DFT results

Al2O3 in Pbcn, Mo substituting for Al, 12.5% Mo / DD-r²SCANH / calculated maximum bandgap in the neighbourhood of the Fermi energy: 5.819 eV / calculated E<sub>LUMO</sub> − E<sub>HOMO</sub>: 5.819 eV / total spin magnetic moment of the cell: 3 μB; vs observed: undoped Al2O3 (phase not stated): band gap 9.2 eV
ZrNb<sub>3</sub>O<sub>6</sub> in R-3, No. 148, Ti substitutional on Nb (Ti<sub>Nb</sub>), 1 out of 12 / HISS / calculated maximum bandgap in the neighbourhood of the Fermi energy: 1.489 eV / calculated E<sub>LUMO</sub> − E<sub>HOMO</sub>: 1.489 eV / total spin magnetic moment of the cell: 1 μB / largest local magnetic moment (spin contribution): 0.412 μB
B<sub>6</sub>PAs<sub>3</sub>Sb<sub>2</sub> in P3m1, No. 156 / RS-DDH / calculated maximum bandgap in the neighbourhood of the Fermi energy: 1.006 eV / calculated E<sub>LUMO</sub> − E<sub>HOMO</sub>: 1.006 eV
RbLiTeCl<sub>6</sub> in P312, No. 149, neutral Kr at an interstitial site (Kr<sub>i</sub>), periodic cell with 27 atoms / PBEsol / calculated maximum bandgap in the neighbourhood of the Fermi energy: 2.860 eV / calculated E<sub>LUMO</sub> − E<sub>HOMO</sub>: 2.860 eV
HgZn<sub>5</sub>Se<sub>3</sub>Te<sub>3</sub> in Cm, No. 8, I substitutional on Te (I<sub>Te</sub>) (site 2 of 3), 1 out of 9 / HSE06 / calculated maximum bandgap in the neighbourhood of the Fermi energy: 1.300 eV / calculated E<sub>LUMO</sub> − E<sub>HOMO</sub>: 0.000 eV
CsKZnSn in Ama2, No. 40 / r²SCAN50 / calculated maximum bandgap in the neighbourhood of the Fermi energy: 2.933 eV / calculated E<sub>LUMO</sub> − E<sub>HOMO</sub>: 2.933 eV
ordered Ba<sub>0.5</sub>Ca<sub>0.5</sub>SnO<sub>3</sub> in Pmn2<sub>1</sub>, No. 31, neutral O vacancy (V<sub>O</sub>) (site 1 of 4), periodic cell with 40 atoms / AM05 / calculated maximum bandgap in the neighbourhood of the Fermi energy: 0.826 eV / calculated E<sub>LUMO</sub> − E<sub>HOMO</sub>: 0.683 eV
KSO<sub>4</sub> in P-1, No. 2, P substitutional on O (P<sub>O</sub>) (site 4 of 4), 1 out of 16 / PBEsol (remark: doubtful) / calculated maximum bandgap in the neighbourhood of the Fermi energy: 1.378 eV
YTaN<sub>2</sub>O in Pmc2<sub>1</sub>, No. 26, neutral N vacancy (V<sub>N</sub>) (site 1 of 2), periodic cell with 40 atoms / PBEsol / calculated maximum bandgap in the neighbourhood of the Fermi energy: 1.272 eV / calculated E<sub>LUMO</sub> − E<sub>HOMO</sub>: 0.000 eV; vs observed: undoped YTaN2O (alloy, Pnma): band gap 2.1 eV (diffuse reflectance)
RbAgZnS<sub>2</sub> in Cmme, No. 67 / M08-SO / calculated maximum bandgap in the neighbourhood of the Fermi energy: 4.894 eV / calculated E<sub>LUMO</sub> − E<sub>HOMO</sub>: 4.894 eV; vs observed: RbAgZnS2 (alloy, I4/mmm): band gap 2.05 eV (UV-vis diffuse reflectance)
SnS<sub>2</sub> in R-3m, No. 166, Sc substitutional on Sn (Sc<sub>Sn</sub>) (site 2 of 2), 1 out of 12 / HSE06+D3(BJ) / calculated maximum bandgap in the neighbourhood of the Fermi energy: 1.549 eV / calculated E<sub>LUMO</sub> − E<sub>HOMO</sub>: 0.125 eV / total spin magnetic moment of the cell: 1 μB / largest local magnetic moment (spin contribution): 0.096 μB; vs observed: undoped SnS2 (2H polytype, hexagonal layered, P-3m1): band gap 2.48 eV (single crystal, 0 K, FTIR optical absorption)
NaCaYF<sub>6</sub> in P3, No. 143 / DD-RSH-CAM / calculated maximum bandgap in the neighbourhood of the Fermi energy: 13.62 eV / calculated E<sub>LUMO</sub> − E<sub>HOMO</sub>: 13.62 eV
RbAgC<sub>2</sub> in P4/mmm, No. 123 / mBEEF / calculated maximum bandgap in the neighbourhood of the Fermi energy: 2.962 eV / calculated E<sub>LUMO</sub> − E<sub>HOMO</sub>: 2.962 eV
Y<sub>2</sub>SnTe<sub>4</sub> in P-1, No. 2, Bi substitutional on Sn (Bi<sub>Sn</sub>), 1 out of 5 / HSE06 (remark: doubtful: the cell isn't fully relaxed) / calculated maximum bandgap in the neighbourhood of the Fermi energy: 0.672 eV / calculated E<sub>LUMO</sub> − E<sub>HOMO</sub>: 0.000 eV
ordered Mg<sub>0.25</sub>Hg<sub>0.75</sub>Te in Pmn2<sub>1</sub>, No. 31, neutral Te vacancy (V<sub>Te</sub>) (site 3 of 3), periodic cell with 32 atoms / HSE06 / calculated maximum bandgap in the neighbourhood of the Fermi energy: 1.279 eV / calculated E<sub>LUMO</sub> − E<sub>HOMO</sub>: 1.279 eV
ordered CdGe<sub>0.5</sub>Si<sub>0.5</sub>P<sub>2</sub> in I-4, No. 82 / LDA / calculated maximum bandgap in the neighbourhood of the Fermi energy: 1.325 eV / calculated E<sub>LUMO</sub> − E<sub>HOMO</sub>: 1.325 eV
CaInGaF<sub>6</sub> in P312, No. 149, Mg substitutional on In (Mg<sub>In</sub>), dopant: Mg, 16.7% / PBEsol / calculated maximum bandgap in the neighbourhood of the Fermi energy: 3.158 eV / calculated E<sub>LUMO</sub> − E<sub>HOMO</sub>: 0.000 eV
Mg<sub>2</sub>GeO<sub>4</sub> in Imma, No. 74 / r²SCAN+SOC / calculated maximum bandgap in the neighbourhood of the Fermi energy: 3.782 eV / calculated E<sub>LUMO</sub> − E<sub>HOMO</sub>: 3.782 eV; vs observed: Mg2GeO4 (spinel, Fd-3m): optical gap 5.1 eV (film, spectroscopic ellipsometry)
ordered Mg<sub>0.5</sub>Hg<sub>0.25</sub>Zn<sub>0.25</sub>Te in P-4m2, No. 115 / LDA / calculated maximum bandgap in the neighbourhood of the Fermi energy: 0.839 eV / calculated E<sub>LUMO</sub> − E<sub>HOMO</sub>: 0.839 eV
ordered Rb<sub>0.5</sub>K<sub>1.5</sub>CuAs in Pm, No. 6, Ag substitutional on Cu (Ag<sub>Cu</sub>), 1 out of 8 / HSE06 / calculated maximum bandgap in the neighbourhood of the Fermi energy: 1.752 eV / calculated E<sub>LUMO</sub> − E<sub>HOMO</sub>: 1.752 eV
ordered Sn<sub>0.5</sub>Ge<sub>0.25</sub>Si<sub>0.25</sub> in I-42d, No. 122 / HSE06 / calculated maximum bandgap in the neighbourhood of the Fermi energy: 0.593 eV / calculated E<sub>LUMO</sub> − E<sub>HOMO</sub>: 0.593 eV
Ga<sub>2</sub>AlP<sub>3</sub> in Pm, No. 6, neutral Ga vacancy (V<sub>Ga</sub>) (site 4 of 4), periodic cell with 24 atoms / HSE06 (remark: doubtful: the moment doesn't fit the electron count, so bands are partly filled on this k-mesh) / calculated maximum bandgap in the neighbourhood of the Fermi energy: 1.157 eV / calculated E<sub>LUMO</sub> − E<sub>HOMO</sub>: 0.000 eV / total spin magnetic moment of the cell: 1.25 μB / largest local magnetic moment (spin contribution): 0.233 μB
GeSb2Te4 in R3m, In substituting for Sb (site 2 of 2), 1 in 8 / HSE06 / calculated maximum bandgap in the neighbourhood of the Fermi energy: 0.402 eV / calculated E<sub>LUMO</sub> − E<sub>HOMO</sub>: 0.402 eV
NaLi<sub>2</sub>AsO<sub>4</sub> in Pmn2<sub>1</sub>, No. 31, Pt substitutional on Li (Pt<sub>Li</sub>), dopant: Pt, 25% / HSE06 / calculated maximum bandgap in the neighbourhood of the Fermi energy: 0.931 eV / calculated E<sub>LUMO</sub> − E<sub>HOMO</sub>: 0.000 eV